Computed values

crystal	space group	system	method	remark	result	measured
monoclinic PdPtSi2	P2_1/m	-	GGA-PBE	-	density of electronic states g(E) within roughly 0.2 eV on either side of the Fermi level 0.267 states/eV per atom	-
cubic ZrOS	P2_13	-	GGA-PBE	-	hole effective mass (harmonic mean over directions) 0.642 m_0; G_VRH 51.63 GPa; E_VRH 137.0 GPa; elastic stiffness constant C11 198.0 GPa; elastic stiffness constant C12 99.30 GPa	-
trigonal ordered W0.5Mo0.5N	P-3m1	uniaxially strained by +1.5% along [0001]	AM05	-	density of electronic states g(E) within roughly 0.2 eV on either side of the Fermi level 0.465 states/eV per atom; mean magnitude of the group velocity on the Fermi surface 7.150 10⁵ m/s	-
LiCa2LaTi4O12	I4/mmm	-	r2SCAN0	-	calculated E_g 4.6 eV	-
triclinic K2In2V2O7	P1	-	PBE+U	-	highest spin moment of any atom 1.880 μ_B	-
orthorhombic KNaFe4As4	Cmmm	nonmagnetic calculation	GGA-PBE	doubtful	unit cell dimension a 5.379 Å; lattice constant b 13.03 Å; lattice parameter c 5.380 Å	-
CuVS2	P-3m1	-	LDA	not the ground state	magnetization M 0.5 μB per atom	-
cubic Ag3NO4	P-43n	-	SevenNet-l3i5 (machine-learned potential)	-	ΔH_f 0.0 eV/atom	-
monoclinic LaYO3	Cm	(001) plane strained biaxially by +2%	LDA	-	calculated E_g 3.2 eV	-
tetragonal Pb2CO3Br2	P4/mbm	under 2.5 GPa pressure	WC	-	electron effective mass m* 0.52 m_0	-
orthorhombic ordered Cs0.5K0.5Cl	Cmcm	-	LDA	-	calculated E_g 4.2 eV	-
Ge7Si5	P3m1	-1.5% biaxial strain in the (10-10) plane	Tersoff (force field)	-	ΔE vs. the undeformed cell 5.697 meV per atom; mean biaxial stress (tension positive) -2.885 GPa	-
WTe2	-	sheet	rev-vdW-DF2	-	average in-plane Young's modulus of the sheet 89.19 N/m	-
monoclinic Sc3InAlN5	C2/m	-	PET-OMat-S (machine-learned potential)	-	transverse acoustic velocity v_T in polycrystalline form 4.936 km s⁻¹; Debye temperature (elastic) 727.6 K	-
Sc2InAlN4	C2/m	+1.6% uniaxial strain along [100]	GGA-PBE	-	mean atomic volume 11 A^3/atom	-
tetragonal Cu2ZnSnSe4	I-42m	under 8 GPa pressure	WC	-	mean atomic volume 21 A^3/atom	Cu2ZnSnSe4 (I-42m) at ambient pressure: volume 22.93 Å³/atom (diffraction)